Calculated properties

| formula | symmetry | functional | cell volume per atom [Å³/atom] | expt. |
|---|---|---|---|---|
| monoclinic AlGaO3 | - | DFT-PBE | 10 | - |
| BaAl4 | I4/mmm | PET-OMAD-S (machine-learned potential) | 23 | - |
| tetragonal Mg2SnPbO4 | I4mm | PBE+D3(BJ) | 17 | - |
| tetragonal Ba2CoMnO5 | P4/mmm | DFT-PBE | 14 | - |
| orthorhombic Hg4SeS3 | Pmm2 | DFT-PBEsol | 26 | - |
| Ba2CaPbNb4O12 | I4/mmm | DFT-PBEsol | 13 | - |
| orthorhombic InGa3As2Sb2 | Fmm2 | DFT-r2SCAN | 27 | - |
| Mg3Cd2BeZn2S8 | Cmm2 | DFT-r2SCAN | 21 | - |
| orthorhombic W2MoS6O3 | Cmmm | PET-OMAD-S (machine-learned potential) | 23 | - |
| In3GaO6 | R3 | PET-OMat-S (machine-learned potential) | 12 | - |
| hexagonal MoSeTe | P6_3mc | rev-vdW-DF2 | 23 | - |
| thortveitite (scandium disilicate) | C2/m | DFT-PBEsol | 11 | volume = 11.47 Å³/atom (diffraction) |